MnMgO<sub>2</sub> (space group P2<sub>1</sub>/m), neutral native oxygen interstitial, 32-atom supercell, referenced to the pure elements by r²SCAN => formation energy 2.05 eV
Rb2Li4Ac2Bi3Sb (space group Cm) by GGA-PBEsol => volume 32.2 Å³/atom
Rh<sub>2</sub>FeHf<sub>3</sub> (space group P4/mmm), silver-on-rhodium substitution, 1/8 substitution by GGA-PBEsol => substitution energy 1.96 eV
ZrFe4Si2 (space group P42/mnm) by HISS => computed band gap 0.00 eV
La4YSn3 (space group I4/mcm), (101) surface, 13.9 Å film by HSE => work function 3.11 eV
SrSb<sub>2</sub> (space group P2<sub>1</sub>/m), (010) surface plane, 13.0 Å thick film by r²SCAN => surface energy 0.55 J/m2
Nb<sub>5</sub>Ta<sub>3</sub> (space group P4/mmm) by HSE12s => density of states within about 0.4 eV of the Fermi level 1.223 states/eV per atom
Mo3PtSe4Te4 (space group R3m) by DFT-LDA => density of states within about 0.4 eV of the Fermi level 0.395 states/eV per atom
SnTe<sub>3</sub> (space group P4/mmm), (110) surface plane, 12.6 Å thick film by MS-PBEl (remark: doubtful) => density of states within about 0.2 eV of the Fermi level 0.423 states/eV per atom
AgTi<sub>3</sub>S<sub>6</sub> (space group P-31c), neutral antisite silver on the titanium sublattice (site 1 of 2), 40-atom supercell, referenced to the pure elements by DFT-LDA (remark: doubtful: it includes the strain energy of another functional's geometry) => formation energy 5.31 eV
V4Pd5 (space group I4/mmm), (001) surface, 5.5 Å film by MACE-MPA-0 (machine-learned potential) => surface energy 1.75 J/m2
In<sub>2</sub>PtPd (space group P4/mmm) by r²SCAN => volume 17.6 Å³/atom
Ag<sub>2</sub>CuY<sub>3</sub> (space group P4/mmm) by r²SCAN+D3(BJ) (remark: doubtful) => density of states within about 0.4 eV of the Fermi level 0.666 states/eV per atom
Ru<sub>2</sub>TaHf<sub>3</sub> (space group P4/mmm) by HSE => density of states within about 0.4 eV of the Fermi level 0.484 states/eV per atom
lithium metaplumbate (Li<sub>2</sub>PbO<sub>3</sub>), (010)-oriented film, ~14 Å thick, outermost Pb replaced by Sn by GGA-PBEsol => mean distance to the nearest neighbour 2.023 Å, height between the outermost atoms 12.47 Å, distance from a replaced site to the nearest atom of the rest of the film 1.917 Å
Hf2ZnC (space group R-3m), (11-20) surface, 8.1 Å film by r²SCAN => density of states within about 0.2 eV of the Fermi level 0.680 states/eV per atom
Pd5SnSe2, neutral Se vacancy in a sheet, 32-atom cell by GGA-PBEsol (remark: doubtful) => work function 4.86 eV
Fe3Co2Ga (space group C2/m) by HSE (remark: doubtful: the cell and its end members may not have kept one structure) => energy of mixing from Co5Ga and Fe5Ga in the C2/m structure -94.42 meV/atom
GeSiO<sub>4</sub> (space group Pmmm), sulfur-on-oxygen substitution (next to 3 Ge), 1/32 substitution by HSE (remark: doubtful: it includes the strain energy of another functional's geometry) => substitution energy 7.04 eV
Al<sub>2</sub>AuTi (space group P4/mmm), neutral titanium vacancy defect, 32-atom supercell, referenced to the pure elements by optB88-vdW (remark: doubtful: it includes the strain energy of another functional's geometry) => formation energy 1.53 eV
PtRh<sub>3</sub>Y<sub>4</sub> (space group P4/mmm), neutral rhodium vacancy defect (site 3 of 3), 32-atom simulation cell by BEEF-vdW => density of states within about 0.4 eV of the Fermi level 0.521 states/eV per atom
copper(I) tetracyanoborate (CuBC<sub>4</sub>N<sub>4</sub>) (space group P-43m), rhodium-on-copper substitution, 1/4 substitution by RS-DDH => computed widest gap near the Fermi level 5.240 eV, computed gap between filled and empty levels 5.240 eV
In<sub>2</sub>Mg<sub>7</sub> (space group P-31m), (11-20) surface plane, 5.5 Å thick film by r²SCAN (remark: doubtful: the cells may differ in a second way, such as a distortion that only some of them made, so their differences needn't come from the stated change) => surface energy 0.63 J/m2
NiS<sub>6</sub>F<sub>2</sub> (space group C2/m), 2D sheet, 1 monolayer by r²SCAN+rVV10 (remark: not the ground state) => magnetic moment 0.22 μB/atom
Al<sub>6</sub>CoLa (space group P4/mmm), germanium-on-aluminum substitution (5-fold site), 1/24 substitution by r²SCAN+SOC => density of states within about 0.4 eV of the Fermi level 0.358 states/eV per atom
BiCuO<sub>2</sub> (space group C2/m) by HSE => computed band gap 2.28 eV
CsTeSe<sub>3</sub> (space group P2<sub>1</sub>/c), (001) surface plane, 19.6 Å thick film by GGA-PBEsol => ionization potential 3.62 eV
silver indium selenide (AgInSe<sub>2</sub>) (space group P2<sub>1</sub>) by r²SCAN => volume 28.3 Å³/atom [experiment: AgInSe2 (I-42d): volume 27.27 Å³/atom (diffraction)]
TiAlV2C4 (space group P-1), neutral C vacancy (next to 2 Al, 1 Ti and 3 V), 32-atom cell by GGA-PBEsol => density of states within about 0.4 eV of the Fermi level 0.352 states/eV per atom
Al<sub>3</sub>MnLa (space group Pm-3m) by r²SCAN => density of states within about 0.4 eV of the Fermi level 0.329 states/eV per atom
MnSbTe (space group P3m1) by rVV10 => lowest optical phonon at the zone centre (negative if imaginary) 95.92 cm⁻¹
AlIn<sub>7</sub>Ba<sub>2</sub> (space group P-4m2), neutral antisite indium on the aluminum sublattice, 40-atom simulation cell by r²SCAN+D3(BJ) => density of states within about 0.4 eV of the Fermi level 0.259 states/eV per atom